Computed values

Compound & Symmetry & Functional & Mean atomic volume [Å³/atom] & experiment \\
\hline
LiIrGaAl & F-43m, No. 216 & r²SCAN & 13.6 & - \\
LuTi$_{5}$Pt$_{5}$AuGe$_{6}$ & R3m, No. 160 & r²SCAN & 17.8 & - \\
Mg4Cd4Zn7GeSe16 & C2 & r²SCAN & 25.5 & - \\
Si(SO$_{4}$)$_{2}$ & Pnnm, No. 58 & HSE & 10.8 & - \\
TiSi2O6 & Pbcn & r²SCAN & 11.5 & - \\
In2O3 & R-3 & HSE & 13.1 & In2O3 (R-3c): volume 12.61 Å³/atom (diffraction) \\
Sc$_{4}$O$_{4}$(OH)$_{2}$S & R-3m, No. 166 & vdW-DF-cx & 11.0 & - \\
Cs$_{3}$C$_{14}$ & C2/m, No. 12 & r2SCAN+rVV10 & 13.0 & - \\
PbVBO$_{5}$ & P3$_{1}$21, No. 152 & r2SCAN+rVV10 & 12.9 & - \\
Cu3VTe3Se & R3m & r²SCAN & 26.3 & - \\
LiSc$_{3}$Sb$_{2}$Te$_{2}$ & R-3m, No. 166 & r²SCAN & 25.8 & - \\
gamma-tristrontium tungstate & - & r²SCAN & 14.3 & - \\
Sm$_{2}$ZrS$_{5}$ & Pnma, No. 62 & r²SCAN & 21.1 & - \\
ScVO$_{4}$ (scandium vanadate) & C2/c, No. 15 & r2SCAN+rVV10 & 10.2 & ScVO4 (I41/amd): volume 11.79 Å³/atom (296 K, diffraction) \\
CoNiSi$_{2}$ & P2$_{1}$/m, No. 11 & GGA-PBEsol & 11.6 & - \\
MoTeSe & Pnnm & r2SCAN+rVV10 & 23.2 & - \\
cubic gadolinium pyrogermanate & - & r²SCAN & 11.4 & Gd2Ge2O7 (P1): volume 13.02 Å³/atom (diffraction) \\
CaMgS$_{2}$ & Pmmn, No. 59 & r²SCAN & 20.4 & - \\
KInB2N2 & P63/mmc & r²SCAN & 21.1 & - \\
BeSnF$_{4}$ & R3, No. 146 & r2SCAN+rVV10 & 14.5 & - \\
Ca8Ni15SiO24(O2)8 & Cm & r2SCAN+U & 12.9 & - \\
LiTi$_{13}$Al$_{26}$ & Pmmm, No. 47 & r²SCAN & 15.7 & - \\
Ca6Dy4As6S3 & C2/m & r²SCAN & 26.2 & - \\
Y$_{3}$O & P6$_{3}$22, No. 182 & r²SCAN & 23.4 & - \\
Ba2PbO3 & P213 & r²SCAN & 23.5 & - \\
orthorhombic MgB$_{12}$C$_{2}$ & - & r2SCAN+rVV10 & 7.2 & - \\
NiPd$_{3}$Si$_{4}$ & P2$_{1}$/m, No. 11 & r²SCAN & 14.1 & - \\
Mg$_{8}$Cd$_{8}$Zn$_{16}$GeTe$_{31}$ & Cm, No. 8 & HSEsol & 30.3 & - \\
Si$_{2}$ON$_{2}$ (disilicon dinitride oxide) & Aea2, No. 41 & r²SCAN & 11.4 & Si2ON2 (Cmc21): volume 11.70 Å³/atom (diffraction) \\
MnTi$_{3}$O$_{6}$ & R3, No. 146 & r²SCAN & 10.5 & - \\
NaZr$_{4}$C$_{2}$O$_{4}$ & P2/m, No. 10 & r²SCAN & 13.9 & - \\
BeWN2 & R3m & r²SCAN & 8.9 & - \\